DFT results

When Ti3Mo (space group Immm) is calculated with PET-MAD-S 1.6 (machine-learned potential), the atomic volume is 16.8 A^3/atom.
When Ta2ZrC3 (space group P4/nmm) is calculated with BEEF-vdW, the electronic DOS in a window of about ±0.4 eV centered on the Fermi energy is 0.290 states/eV per atom.
We ran MACE-MPA-0 (machine-learned potential) on Pt3S (space group Cmcm) (remark: doubtful: it relaxed to a cell whose proportions differ from the given one's by over 8%) and found that its lowest zone-centre optic mode frequency (negative when imaginary) is 37.95 cm⁻¹.
When FeSnF6 (space group R-3) is calculated with r²SCAN (remark: doubtful: two programs disagree under PBEsol), the lattice constant a is 5.201 Å. When it is measured, a = 5.27 Å (powder).
We ran r²SCAN on MnIn (space group P6/mmm) (+2% uniaxial strain along [11-20]) and found that its lattice constant a is 5.613 Å, its unit-cell parameter c is 4.684 Å, its mass density is 6.536 g/cm3, its mean NN distance is 2.822 Å, its shortest In–neighbor distance in the first coordination shell is 2.807 Å and its maximum distance from In to its first-shell neighbors is 3.267 Å.
When MgCuAl (space group Imma) (at 20 GPa) is calculated with optB88-vdW, the atomic volume is 13.4 A^3/atom.
When ScRu6P4 (space group P-6m2) is calculated with r²SCAN, the electronic DOS in a window of about ±0.4 eV centered on the Fermi energy is 0.430 states/eV per atom.
When TeAsBr (space group P3m1) is calculated with HSE06+D3(BJ) (remark: without LO-TO splitting), the ω_max(Γ) is 251 cm⁻¹.
When Rb2AuCuSe2 (space group C2/m) (-1% uniaxial strain along [001]) is calculated with LDA, the atomic volume is 31.0 A^3/atom.
When MnInGaTe4 (space group I-4) is calculated with PBEsol (remark: not the ground state), the C44 is 19.69 GPa, the largest atomic spin magnetic moment is 4.239 μ_B, the Hill-averaged Poisson ratio is 0.277, the speed of sound (longitudinal, polycrystalline) is 2.980 km/s, the speed of sound (shear waves, polycrystal) is 1.655 km/s and the θ_D from elastic constants is 173.8 K.
We ran r²SCAN+D3(BJ)-ATM on K2CaTiS4 (space group P2/m) and found that its atomic volume is 23.2 A^3/atom.
We ran SevenNet-l3i5 (machine-learned potential) on RbAg2RhF6 (space group R-3) (-0.8% biaxial strain in the (11-20) plane) and found that its elastic strain energy is 0.245 meV atom⁻¹ and its average in-plane stress (tensile positive) is -0.303 GPa.
We ran r²SCAN on Zr2N2S (space group I4/mmm) (remark: doubtful) and found that its formation energy from the elements is -1.78 eV/atom.
We ran SG4 on CdHg4Se2STe2 (space group Cm) and found that its formation energy from the elements is -0.18 eV/atom.
We ran PET-MAD-S 1.6 (machine-learned potential) on CaHgCl2 (space group R-3m) and found that its atomic volume is 34.3 A^3/atom.
We ran MS1 on ScAu5 (space group F-43m) (on the lattice of YAu5) and found that its electronic DOS in a window of about ±0.2 eV centered on the Fermi energy is 0.556 states/eV per atom.